Computed values

Formula	Space group	Functional	Atomic volume [Å^3/atom]	experiment
Ti3Ta2Re4Pd	P4/mmm	DFT (r2SCAN)	15.6	-
CdGe11Te12	P3m1	r2SCAN+D4	28.1	-
Ti2Si2O7	P-1	r2SCAN+U	11.1	-
Mg2HfSn3I14	P1	hybrid DFT (HSE06)	45.2	-
α-quartz-type gallium arsenate	-	DFT (r2SCAN)	13.8	volume = 13.61 Å³/atom (173 K, diffraction)
Hf2MnOs	Fm-3m	DFT (r2SCAN)	17.0	-
WMo4Si3	I4/mcm	DFT (r2SCAN)	14.3	-
YCu3S3	R-3	DFT (r2SCAN)	17.5	-
Nb2BS2	R-3m	r2SCAN+rVV10	16.4	-
CaYSiBO6	Cm	DFT (r2SCAN)	12.1	-
Zn9O8F2	P-4m2	DFT (r2SCAN)	11.9	-
Mg7Hg24RhSe32	P-43m	r2SCAN+rVV10	28.1	-
MgNbO3	P-1	r2SCANh	11.0	-
LiNi4CoO6	C2/m	r2SCAN+rVV10	8.6	-
BeGeAs2	I-42d	hybrid DFT (HSE06)	19.7	-
molybdenum disulfide	P-6m2	r2SCAN+rVV10	19.8	MoS2 (R3m): volume = 17.73 Å³/atom (diffraction)